Simulation summary

When YAlBr$_{6}$ (C2/c) is calculated with an estimate of Ce³⁺'s light (r2SCAN+U ΔSCF and a learned potential's force constants), the estimated Ce³⁺ Stokes shift is 0.09 eV and the estimated FWHM of each of the two Ce³⁺ emission bands at 300 K is 113 meV. We ran an estimate of Ce³⁺'s light (r2SCAN+U ΔSCF and a learned potential's force constants) on Ba$_{3}$SbBO$_{3}$ (P6$_{3}$/mmc) and found that its estimated Ce³⁺ Stokes shift is 0.12 eV and its estimated FWHM of each of the two Ce³⁺ emission bands at 300 K is 135 meV. We ran an estimate of Ce³⁺'s light (PBEsol ΔSCF and a learned potential's force constants) on Ca$_{2}$Lu$_{2}$Si$_{2}$O$_{9}$ (P2$_{1}$/c) and found that its estimated Ce³⁺ Stokes shift is 0.21 eV and its estimated FWHM of each of the two Ce³⁺ emission bands at 300 K is 191 meV. We ran an estimate of Ce³⁺'s light (r2SCAN+U ΔSCF and a learned potential's force constants) on chalcopyrite CaGeN$_{2}$ and found that its estimated Ce³⁺ Stokes shift is 0.15 eV and its estimated FWHM of each of the two Ce³⁺ emission bands at 300 K is 155 meV.